Compound, Symmetry, System, experiment, Functional, Result
CuGaTe2, R-3m, -, "CuGaTe2 (chalcopyrite, I-42d): density 5.99 g/cm³", DFT-PBE, calculated density 7.008 g/cm3; average nearest-neighbour interatomic distance 2.812 angstrom; cell length a 4.032 angstrom; c 19.62 angstrom; avg. NN distance at the Ga site (6 neighbors) 2.915 angstrom
KScZr2O6, Pmm2, -, -, DFT (r2SCAN), calculated density 4.251 g/cm3; average nearest-neighbour interatomic distance 2.092 angstrom; cell length a 4.058 angstrom; lattice constant b 8.282 angstrom; c 4.214 angstrom; avg. NN distance at the Sc site (8 neighbors) 2.543 angstrom
MoVTe4, P-6m2, -, -, rev-vdW-DF2, calculated density 7.221 g/cm3; average nearest-neighbour interatomic distance 2.717 angstrom; cell length a 3.559 angstrom; c 13.78 angstrom; avg. NN distance at the Te site (3 neighbors) 2.717 angstrom
BaSrTi2O6, P4mm, -, -, DFT-PBEsol, calculated density 5.628 g/cm3; average nearest-neighbour interatomic distance 2.086 angstrom; cell length a 5.568 angstrom; c 3.966 angstrom; avg. NN distance at the Ba site (8 neighbors) 2.782 angstrom
ordered Mo0.5W0.5Se2, P-6m2, -, -, PBE+D3(BJ), calculated density 8.352 g/cm3; average nearest-neighbour interatomic distance 2.530 angstrom; cell length a 3.276 angstrom; c 12.74 angstrom; avg. NN distance at the W site (6 neighbors) 2.534 angstrom
ordered Ge0.5Si0.5O2, Cmmm, -, -, DFT-PBE, calculated density 5.142 g/cm3; average nearest-neighbour interatomic distance 1.823 angstrom; cell length a 6.129 angstrom; lattice constant b 6.203 angstrom; c 2.798 angstrom; avg. NN distance at the Ge site (6 neighbors) 1.900 angstrom
Ti, Im-3m, -, "density 4.35 g/cm³ (β (bcc)), a = 3.33 Å (β (bcc))", DFT (r2SCAN), calculated density 4.446 g/cm3; average nearest-neighbour interatomic distance 2.853 angstrom; cell length a 3.295 angstrom; avg. NN distance at the Ti site (8 neighbors) 2.853 angstrom
W2MoNbS8, P3m1, -, -, PBE+D3(BJ), calculated density 6.386 g/cm3; average nearest-neighbour interatomic distance 2.419 angstrom; cell length a 3.187 angstrom; c 24.04 angstrom; avg. NN distance at the Nb site (6 neighbors) 2.441 angstrom
ordered In1.5Ga0.5NAs, P-4m2, -, -, DFT-PBEsol, calculated density 6.183 g/cm3; average nearest-neighbour interatomic distance 2.269 angstrom; cell length a 3.805 angstrom; c 21.97 angstrom; avg. NN distance at the N site (4 neighbors) 2.194 angstrom
double perovskite Ba2YTaO6, Fm-3m, +2% uniaxial strain along [110], -, DFT-PBE, calculated density 6.837 g/cm3; average nearest-neighbour interatomic distance 2.231 angstrom; shortest O nearest-neighbour distance 2.006 angstrom; longest center-to-vertex distance in the O coordination polyhedron 2.264 angstrom; ⟨ε_⊥⟩ -0.529 %
ordered NiP0.5As0.5, Amm2, Amm2 order with 61% unlike pairs, -, DFT-PBEsol, calculated density 7.120 g/cm3; average nearest-neighbour interatomic distance 2.358 angstrom; cell length a 4.907 angstrom; lattice constant b 3.500 angstrom; c 18.19 angstrom
KGdSn2O6, P4/mmm, -, -, DFT-PBEsol, calculated density 6.706 g/cm3; average nearest-neighbour interatomic distance 2.173 angstrom; cell length a 4.019 angstrom; c 8.121 angstrom; avg. NN distance at the Gd site (12 neighbors) 2.702 angstrom
ordered Si0.125Ge0.875, I-42m, -, -, DFT-PBE, calculated density 4.746 g/cm3; average nearest-neighbour interatomic distance 2.460 angstrom; cell length a 5.726 angstrom; c 11.45 angstrom; avg. NN distance at the Si site (4 neighbors) 2.440 angstrom
Pt2PdCoSi4, Pm, -, -, DFT-PBE, calculated density 9.684 g/cm3; average nearest-neighbour interatomic distance 2.374 angstrom; cell length a 5.459 angstrom; lattice constant b 3.509 angstrom; c 5.978 angstrom; conventional-cell β 90.48 degrees
cubic LaGaO3, -, -, "LaGaO3 (perovskite, Pnma): density 7.208 g/cm³ (from unit-cell volume)", DFT-PBEsol, calculated density 7.397 g/cm3; average nearest-neighbour interatomic distance 2.091 angstrom; cell length a 3.862 angstrom; avg. NN distance at the Ga site (6 neighbors) 1.931 angstrom
ordered HfTa0.5Nb0.5C2, Imma, Imma order with 62% unlike pairs, -, DFT-PBE, calculated density 11.91 g/cm3; average nearest-neighbour interatomic distance 2.264 angstrom; cell length a 6.440 angstrom; lattice constant b 9.117 angstrom; c 6.448 angstrom
WTaS2Se2, P-6m2, -, -, PBE+D3(BJ), calculated density 8.408 g/cm3; average nearest-neighbour interatomic distance 2.502 angstrom; cell length a 3.283 angstrom; c 12.41 angstrom; avg. NN distance at the Ta site (6 neighbors) 2.568 angstrom
CoCu, P3m1, -, -, DFT-PBE, calculated density 8.897 g/cm3; average nearest-neighbour interatomic distance 2.468 angstrom
K4Bi3, Cmcm, -, -, DFT-PBE, calculated density 4.180 g/cm3; average nearest-neighbour interatomic distance 3.416 angstrom; cell length a 5.560 angstrom; lattice constant b 12.74 angstrom; c 17.57 angstrom; mean first-shell distance ⟨R⟩ for the Bi site 3.004 angstrom
CuNi3Al4, P4/mmm, -, -, DFT-PBEsol, calculated density 6.010 g/cm3; average nearest-neighbour interatomic distance 2.482 angstrom; cell length a 2.876 angstrom; c 11.61 angstrom; avg. NN distance at the Cu site (14 neighbors) 2.702 angstrom
Sc2Ge2Te5, P3m1, P3m1 order with 14% unlike pairs, -, rev-vdW-DF2, calculated density 5.636 g/cm3; average nearest-neighbour interatomic distance 2.842 angstrom
ZrReS4, P-6m2, -, -, PBE+D3(BJ), calculated density 5.800 g/cm3; average nearest-neighbour interatomic distance 2.476 angstrom; cell length a 3.378 angstrom; c 11.75 angstrom; avg. NN distance at the Re site (6 neighbors) 2.416 angstrom
TlMnLaMoO6, F-43m, -, -, DFT-PBE, calculated density 7.671 g/cm3; average nearest-neighbour interatomic distance 2.138 angstrom; cell length a 7.995 angstrom; avg. NN distance at the Mn site (6 neighbors) 2.042 angstrom
NaGaO2, Pna21, -, "density 3.91 g/cm³ (β-NaFeO2 type), a = 5.498, b = 7.206, c = 5.298 Å (diffraction, on the paper's own axes)", DFT-PBEsol, calculated density 3.916 g/cm3; average nearest-neighbour interatomic distance 1.957 angstrom; cell length a 5.532 angstrom; lattice constant b 7.198 angstrom; c 5.312 angstrom; avg. NN distance at the Na site (4 neighbors) 2.309 angstrom
InGe, I-4m2, -, -, DFT-PBEsol, calculated density 7.039 g/cm3; average nearest-neighbour interatomic distance 2.822 angstrom; cell length a 5.444 angstrom; c 2.984 angstrom; avg. NN distance at the In site (6 neighbors) 2.876 angstrom
BiP, R3m, -, -, DFT-PBEsol, calculated density 8.058 g/cm3; average nearest-neighbour interatomic distance 2.746 angstrom; cell length a 4.064 angstrom; c 10.37 angstrom; avg. NN distance at the P site (6 neighbors) 2.924 angstrom
Pt2Ga3, P-3m1, -, "a = 4.22, c = 5.17 Å (D5_13)", DFT (r2SCAN), calculated density 12.15 g/cm3; average nearest-neighbour interatomic distance 2.524 angstrom; cell length a 4.248 angstrom; c 5.242 angstrom; mean first-shell distance ⟨R⟩ for the Ga site 2.777 angstrom
SrGeN2, P4/nmm, -, -, DFT-PBE, calculated density 5.426 g/cm3; average nearest-neighbour interatomic distance 2.065 angstrom; cell length a 3.826 angstrom; c 7.874 angstrom; avg. NN distance at the Ge site (5 neighbors) 2.024 angstrom
Mo3N2, R3m, -, -, DFT-PBE, calculated density 9.267 g/cm3; average nearest-neighbour interatomic distance 2.160 angstrom; cell length a 2.901 angstrom; c 23.29 angstrom; mean first-shell distance ⟨R⟩ for the Mo site 2.165 angstrom
Ru2NiCu2, Immm, -, -, DFT-PBEsol, calculated density 10.64 g/cm3; average nearest-neighbour interatomic distance 2.472 angstrom; cell length a 2.646 angstrom; lattice constant b 3.591 angstrom; c 12.74 angstrom; avg. NN distance at the Ru site (12 neighbors) 2.597 angstrom
ordered HgS0.5Se0.5, P3m1, -, -, DFT (r2SCAN), calculated density 7.616 g/cm3; average nearest-neighbour interatomic distance 2.600 angstrom; cell length a 4.286 angstrom; c 7.021 angstrom; avg. NN distance at the Hg site (4 neighbors) 2.628 angstrom
BaZnFeH6, F-43m, -, -, DFT-PBEsol, calculated density 4.817 g/cm3; average nearest-neighbour interatomic distance 1.797 angstrom; cell length a 7.145 angstrom; avg. NN distance at the Zn site (12 neighbors) 2.534 angstrom